Formula; Space group; System; Theory; Remark; Result; expt.
CaBi2O4; Pbam; -; r2SCAN+rVV10; -; net magnetic moment 0.0 μB/atom; -
orthorhombic YPtRh2O6; Cmmm, No. 65; -; r2SCAN meta-GGA; the magnetic order is undecided; net magnetic moment 0.1 μB/atom; -
trigonal lithium vanadium disulfide; P31m, No. 157; -; r2SCAN+rVV10; the magnetic order is undecided; net magnetic moment 0.2 μB/atom; -
trigonal CsHg2AlSe4; P3121, No. 152; -; HSE06 hybrid DFT; -; calculated band gap 2.2 eV; -
tetragonal Cu3In; I4/mmm, No. 139; -; phonons alone in r2SCAN, at 300 K; -; mean free path of electrons at 300 K in r2SCAN 18.7 nm; -
rhombohedral Sr3SnS4; R3m, No. 160; -; r2SCAN+rVV10; -; net magnetic moment 0.0 μB/atom; -
Sc2In8O11; I4/m; -; r2SCAN meta-GGA; -; "density 5.29 g/cm³; energy above competing phases 59 meV/atom; cohesive energy 4.82 eV/atom"; -
orthorhombic CdZnO2; Pmc21, No. 26; -; r2SCAN meta-GGA; -; bulk modulus 116 GPa; -
orthorhombic MgGaSbSe; Pmm2, No. 25; -; r2SCAN+rVV10; -; bulk modulus 52 GPa; -
LuBiTeO6; P212121; -; r2SCAN meta-GGA; -; calculated least direct gap 3.77 eV; -
Mg4B4O; P-3m1; spin-orbit: if heavy; anisotropic Eliashberg theory in r2SCAN; -; superconducting temperature by anisotropic Eliashberg theory in r2SCAN, with any correction for spin-orbit coupling 38.6 K; -
orthorhombic Sc4O3; Cmmm, No. 65; spin-orbit: if heavy; isotropic Eliashberg theory in r2SCAN; -; superconducting temperature by isotropic Eliashberg theory in r2SCAN, with any correction for spin-orbit coupling 8.4 K; -
rhombohedral Na5Ca2N; R-3m, No. 166; -; phonons alone in r2SCAN, at 300 K; -; mean free path of electrons at 300 K in r2SCAN 34.1 nm; -
rhombohedral C2H2B3N3; R3m, No. 160; -; HSE06 hybrid DFT; -; calculated band gap 4.3 eV; -
orthorhombic TiGe; Pnma, No. 62; -; DFT (PBEsol); -; "density 6.41 g/cm³; energy above competing phases 31 meV/atom; states at Fermi level 0.23 per eV per atom"; TiGe (orthorhombic, Pmm2): density 5.86 g/cm³
orthorhombic Be2PN3; Cmc21, No. 36; temperature: 300; r2SCAN meta-GGA; -; lattice thermal conductivity along c at 300 K by the Boltzmann equation in r2SCAN 134.44 W/(m K); -
CoRh2O4; Fd-3m; (100) surface; the study of a molecule's splitting in DFT (r2SCAN, on a path from the gas that only a learned potential relaxed); on (100); barrier to splitting gaseous H2O in r2SCAN 0.00 eV; -
monoclinic strontium iodate; P21, No. 4; -; r2SCAN+rVV10; -; volume 15 Å³/atom; Sr(IO3)2 (P-1): volume 16.06 Å³/atom (296 K, diffraction)
monoclinic Cs2InGaTe4; Cc, No. 9; -; r2SCAN+rVV10; -; net magnetic moment 0.0 μB/atom; -
cubic Ni7Zn; Fm-3m, No. 225; -; r2SCAN meta-GGA; -; volume 11 Å³/atom; -
orthorhombic Lu2GeO5; Pnnm, No. 58; -; r2SCANh, of the electrons alone, at long wavelengths; -; "refractive index 1.727; birefringence 0.042"; -
monoclinic Mo3Te2Se4; C2/c, No. 15; temperature: 900, bands: hse06, carriers: electrons, doping: 19; AMSET without the carriers' screening of phonons (r2SCAN's bands fitted to HSE06's, with spin-orbit coupling); -; "mobility of electrons at 900 K by AMSET 97 cm²/(V s); mobility of electrons at 900 K by AMSET along the second-best axis 88 cm²/(V s); share of polar phonons in the pure crystal's scattering of electrons at 900 K 76 %; rate at which polar phonons scatter electrons in the pure crystal at 900 K 15.1 per ps; mobility with 10¹⁹ electrons per cm³ at 900 K by AMSET 54 cm²/(V s); conductivity with 10¹⁹ electrons per cm³ at 900 K by AMSET 87 S/cm"; -
tetragonal InBP2; I-42d, No. 122; temperature: 300, bands: hse06, carriers: holes, doping: 19; perturbation theory (r2SCAN); -; electronic permittivity, as AMSET was given it 10.9; -
(130)-oriented monoclinic Cs2CdGeTe4 surface; C2, No. 5; -; r2SCAN+rVV10; -; surface energy 0.2 J/m2; -